Benchmark for C10H6O6 (C2/c)

### Volume
| source | value | notes |
|---|---|---|
| r²SCAN+D4 | 9.836 Å³/atom | calculated |
| SevenNet-l3i5+D3(BJ) (machine-learned potential) | 9.867 Å³/atom | calculated |
| HSE06+D3(BJ) | 10.22 Å³/atom | calculated |
| BEEF-vdW | 10.96 Å³/atom | calculated |
| rVV10 | 9.874 Å³/atom | calculated |
| HSE06+D3 | 10.13 Å³/atom | calculated |
| r²SCAN+D3(BJ) | 9.797 Å³/atom | calculated |
| PET-OMAD-S+D3(BJ) (machine-learned potential) | 9.783 Å³/atom | calculated |
| r²SCAN+rVV10 | 9.61 Å³/atom | calculated |
| experiment | 10.47 Å³/atom | 296 K, diffraction |